Simulation summary

Q: What does DD-r2SCANH give for a Na_{Ca} center in calcium aluminum oxide Ca2Al2O5 [Ima2, orthorhombic] (1 in every 8 substituted)?
A: The computed gap between filled and empty levels is 0.000 eV.

Task: estimate the DFT (PBEsol) result for a neutral V_{Ni} center (site 3 of 3) in TaNi7 intermetallic [P-6m2, hexagonal] (24-atom simulation cell).
Answer: density of states within about 0.4 eV of the Fermi level 1.394 states/eV per atom

Q: What does DFT (r2SCAN) give for a neutral H_{i} center in Ga5AlP3As3 [P3m1, trigonal] (36-atom simulation cell)?
A: The computed widest gap near the Fermi level is 1.160 eV and the computed gap between filled and empty levels is 0.000 eV.

Q: What does r2SCAN+SOC give for Hg substituting for Zn (4-fold site) in Ca2Zn3GaGe4 [C222] (1 in 9) (remark: doubtful: it includes the strain energy of another functional's geometry)?
A: The substitution energy is 0.42 eV.

Q: What does BLYP give for the (0001) surface of Ta2W3Mo2 [R-3m] (12.9 Å film)?
A: The work function is 3.74 eV.

Q: What does HISS give for the (110) facet of gallium vanadium oxide Ga2V2O7 [C2/m, monoclinic] (thickness t = 14.6 Å) (remark: doubtful: the cells may be in different spin or electronic states, so their differences needn't come from the stated change)?
A: The ionization potential is 6.03 eV.

Q: What does DFT (PBEsol) give for a neutral V_{Cu} center in Cu3Al intermetallic [P63/mmc, hexagonal] (24-atom simulation cell) (remark: doubtful)?
A: The density of states within about 0.4 eV of the Fermi level is 0.319 states/eV per atom.

Q: What does MACE-MPA-0 (machine-learned potential) give for CaYPS [R3m, rhombohedral]?
A: The elastic constant C44 is 52.00 GPa, the Poisson's ratio (Hill average) is 0.222, the longitudinal speed of sound in a polycrystal is 6.111 km/s, the transverse speed of sound in a polycrystal is 3.652 km/s and the elastic Debye temperature is 420.1 K.

Q: What does DFT (PBEsol) give for Mg3HfNi4 [P4/mmm]?
A: The lowest optical phonon at the zone centre (negative if imaginary) is 71.67 cm⁻¹.

Q: What does AM05 give for the (110) facet of RuNiCuAl2 intermetallic [I4mm, tetragonal] (thickness t = 6.3 Å)?
A: The density of states within about 0.2 eV of the Fermi level is 0.558 states/eV per atom.

Q: What does r2SCAN+SOC give for the (110) surface of Zr3AlN [Cmcm] (6.4 Å film) (remark: doubtful: it includes the strain energy of another functional's geometry)?
A: The surface energy is 2.13 J/m2.

Q: What does hybrid DFT (HSE06) give for the (110) surface of MnAu8Cu2 [C2/m] (7.7 Å film) (remark: doubtful: it includes the strain energy of another functional's geometry)?
A: The surface energy is 1.15 J/m2.

Task: estimate the DFT (PBEsol) result for the yttrium niobium iridium antimonide YNbIr2Sb2 [Pmn21, orthorhombic].
Answer: formation energy -0.75 eV/atom

Q: What does rSCAN give for La2Ag3CuAl4 intermetallic [P-4m2, tetragonal] (remark: doubtful: it includes the strain energy of another functional's geometry)?
A: The formation energy is -0.38 eV/atom.

Task: estimate the DFT (r2SCAN) result for a Cu_{Ag} center in Ru2NiAg intermetallic [Cmmm, orthorhombic] (1 in every 9 substituted).
Answer: substitution energy -1.04 eV

Task: estimate the DFT (r2SCAN) result for a neutral O_{i} center in La3Co2Sn7 intermetallic [P2/m, monoclinic] (24-atom simulation cell).
Answer: density of states within about 0.4 eV of the Fermi level 0.561 states/eV per atom

Q: What does DFT (r2SCAN) give for the copper gold oxide CuAuO2 [P63/mmc, hexagonal]?
A: The lattice constant a is 2.985 Å and the lattice constant c is 12.14 Å.

Q: What does rigid-ion Morse (force field) give for the aluminum oxide Al2O3 [C2/c, monoclinic]?
A: The volume is 11.0 Å³/atom.
When Al2O3 (R-3c) is measured, the volume is 8.48 Å³/atom (diffraction).

Task: estimate the DFT (r2SCAN) result for a Cu_{Pd} center (site 2 of 3) in Ba2Pd4As3Bi [C222, orthorhombic] (1 in every 12 substituted).
Answer: substitution energy 0.55 eV

Q: What does DFT (r2SCAN) give for the (100) surface of TiNbSb [I4mm] (7.0 Å film)?
A: The density of states within about 0.2 eV of the Fermi level is 1.179 states/eV per atom.

Task: estimate the r2SCAN+rVV10 result for MnIr2Al3 intermetallic [P4/mmm, tetragonal].
Answer: formation energy -0.78 eV/atom

Task: estimate the hybrid DFT (HSE06) result for a neutral V_{Cd} center (site 2 of 5) in MgCd5STe5 [P3m1, trigonal] (36-atom simulation cell) (remark: doubtful).
Answer: net spin moment of the cell 0.001 μB

Q: What does rev-vdW-DF2 give for the scandium indium lanthanum selenide ScInLa2Se6 [Pm, monoclinic] (remark: doubtful)?
A: The electron effective mass is 0.32 m_e.

Q: What does DFT (PBEsol) give for O substituting for N in Hf2InN [R-3m] (1 in 7)?
A: The substitution energy is -0.59 eV.